First-principles data

Compound	Space group	Case	Functional	Remark	Result	experiment
LiVF4	P21/c	-	r2SCAN meta-GGA	-	highest spin magnetic moment among all atomic sites 1.880 Bohr magnetons	-
β-Cu₂P₂O₇	-	(100)-plane biaxial strain: +1%, cell clamped out of plane	PBE+U+D3(BJ)	not the ground state	highest spin magnetic moment among all atomic sites 0.762 Bohr magnetons	-
Cs₂LiFeF₆	P3̄m1, No. 164	-	GGA-PBE	-	highest spin magnetic moment among all atomic sites 3.907 Bohr magnetons	-
Y4Ni13C4	Cmmm	-	GGA-PBE	-	highest spin magnetic moment among all atomic sites 0.000 Bohr magnetons	-
Cs3MgNi2F9	P63/mmc	-	PBE+U	-	highest spin magnetic moment among all atomic sites 1.840 Bohr magnetons	-
Cs₂InFeF₆	Fm3̄m, No. 225	-	PBE+U	-	highest spin magnetic moment among all atomic sites 4.390 Bohr magnetons	-
KCrAs₂O₇	C2, No. 5	-4.5% (001) biaxial strain	GGA-PBEsol	doubtful: the cells may differ in a second way, such as a distortion that only some of them made, so their differences needn't come from the stated change	highest spin magnetic moment among all atomic sites 2.748 Bohr magnetons; total energy per atom referenced to zero strain 14.04 meV per atom; mean in-plane stress σ∥ (positive = tensile) -3.213 GPa	-
MgMnO₂	P3m1, No. 156	-	r2SCAN meta-GGA	not the ground state	highest spin magnetic moment among all atomic sites 4.460 Bohr magnetons	-
Li₄Co₃OF₈	Cm, No. 8	+1% (100) biaxial strain	GGA-PBEsol	-	highest spin magnetic moment among all atomic sites 2.540 Bohr magnetons; total energy per atom referenced to zero strain 0.986 meV per atom; mean in-plane stress σ∥ (positive = tensile) 1.647 GPa	-
PdMn₃O₇	P2₁/m, No. 11	-	PBE+U	-	highest spin magnetic moment among all atomic sites 3.400 Bohr magnetons	-
Sr2HfFeO6	Fm-3m	-1.6% biaxial strain in the (001) plane	r2SCAN meta-GGA	-	highest spin magnetic moment among all atomic sites 1.741 Bohr magnetons; mean in-plane stress σ∥ (positive = tensile) -6.788 GPa	-
MnGa₄	Im3̄m, No. 229	(001)-plane biaxial strain: +2.4%, cell clamped out of plane	r2SCAN meta-GGA	-	highest spin magnetic moment among all atomic sites 2.125 Bohr magnetons; mean in-plane stress σ∥ (positive = tensile) 4.538 GPa	MnGa4 (Im-3m): ordered moment = 0.8 μB (for Mn, at 1.5 K, by neutron powder diffraction, on a polycrystal)